{"formula": "Ge2Si", "sg": "I-4m2", "case": "+3% shear deformation between [001] and [110]", "xc": "GLLB-SC", "computed energy band gap [eV]": 0.67}
{"formula": "Hf4ZnC2P", "sg": "P-6m2", "xc": "optB86b-vdW", "atomic volume [A^3/atom]": 15.6}
{"formula": "B6N5As", "sg": "Pmm2", "xc": "GFN1-xTB (tight binding)", "computed energy band gap [eV]": 1.43}
{"formula": "Pt5GaP", "sg": "P4/mmm", "case": "-4.5% axial strain along [110] at fixed cross-section", "xc": "PBEsol", "average DOS within approximately ±0.2 eV of the Fermi level [states/eV per atom]": 0.181, "strain energy Es [meV atom⁻¹]": 47.15, "uniaxial stress (+ tensile, − compressive) [GPa]": -24.50}
{"formula": "CaTiPt2Al", "sg": "I-4m2", "xc": "HSE06", "remark": "without LO-TO splitting", "top zone-centre optical mode [cm-1]": 333}
{"formula": "BaHSI", "sg": "P63mc", "xc": "PET-OMAD-S (machine-learned potential)", "K0 [GPa]": 18}
{"formula": "Hf2GaC", "sg": "R-3m", "xc": "HISS", "remark": "without LO-TO splitting", "top zone-centre optical mode [cm-1]": 621}
{"formula": "TaNb3CN", "sg": "Cm", "xc": "optB88-vdW", "remark": "doubtful: it includes the strain energy of another functional's geometry", "enthalpy of formation [eV atom⁻¹]": -0.75}
{"formula": "Al2SeS", "sg": "P3m1", "xc": "LDA", "computed smallest direct gap [eV]": 2.283}
{"formula": "marcasite cobalt disulfide", "measured": "CoS2 (pyrite, Pa-3): saturation moment per atom = 0.27 μB (given as unpaired electrons per Co, saturation magnetization)", "xc": "LDA", "total magnetic moment per atom [μB per atom]": 0.00}
{"formula": "N (nitrogen)", "sg": "P63/mmc", "case": "under uniaxial strain of +1.5% in the [11-20] direction", "xc": "rev-vdW-DF2", "lowest ω_opt(Γ) (< 0 if imaginary) [cm-1]": -49.73}
{"formula": "NaO", "sg": "C2/m", "measured": "NaO (P-62m): volume = 12.48 Å³/atom (diffraction)", "xc": "PBEsol+D3", "atomic volume [A^3/atom]": 13.4}
{"formula": "NaAgNb6O16", "sg": "C2", "xc": "PBEsol", "transverse acoustic velocity vT in polycrystalline form [km/s]": 3.012, "ΘD (elastic) [K]": 435.2}
{"formula": "Li2NaInCl6", "sg": "R3", "xc": "LDA", "computed smallest direct gap [eV]": 3.548}
{"formula": "Cu3AsSe3S", "sg": "R3m", "case": "at 2 GPa", "xc": "MN15-L", "average DOS within approximately ±0.2 eV of the Fermi level [states/eV per atom]": 0.240}
{"formula": "MgSc2SiO6", "sg": "R3", "xc": "HSE06", "computed energy band gap [eV]": 6.57}
{"formula": "In3GaNAs3", "sg": "P3m1", "xc": "PBEsol", "enthalpy of formation [eV atom⁻¹]": -0.02}
{"formula": "CaCd2ZnS4", "sg": "R3m", "xc": "HSE06", "atomic volume [A^3/atom]": 25.3}
{"formula": "MgZnK2F6", "sg": "Fm-3m", "xc": "HSE06", "enthalpy of formation [eV atom⁻¹]": -3.07}
{"formula": "W3Cu", "sg": "Pm-3n", "xc": "PET-OMAD-S (machine-learned potential)", "longitudinal sound velocity vl (polycrystalline) [km/s]": 4.694, "transverse acoustic velocity vT in polycrystalline form [km/s]": 2.323, "ΘD (elastic) [K]": 317.1}
{"formula": "ZrTi2Ni3Si3", "sg": "P3m1", "xc": "PBEsol", "remark": "without LO-TO splitting", "top zone-centre optical mode [cm-1]": 359}
{"formula": "titanite-type CaGe2O5", "sg": "C2/c", "case": "under uniaxial strain of -2% in the [010] direction", "xc": "r2SCAN", "remark": "without LO-TO splitting", "top zone-centre optical mode [cm-1]": 885}
{"formula": "ScPd2Ga", "sg": "P4/mmm", "xc": "PET-OMAD-S (machine-learned potential)", "Hill shear modulus [GPa]": 29.00, "isotropic Young's modulus in the Voigt–Reuss–Hill (VRH) scheme [GPa]": 80.74, "second-order elastic constant C11 [GPa]": 136.3, "second-order elastic constant C12 [GPa]": 114.3, "second-order elastic constant C13 [GPa]": 116.5, "second-order elastic constant C33 [GPa]": 165.5}
{"formula": "Mg4RhAg", "sg": "P4/mmm", "case": "under 3 GPa pressure", "xc": "PET-OMAD-S (machine-learned potential)", "remark": "without LO-TO splitting", "top zone-centre optical mode [cm-1]": 352}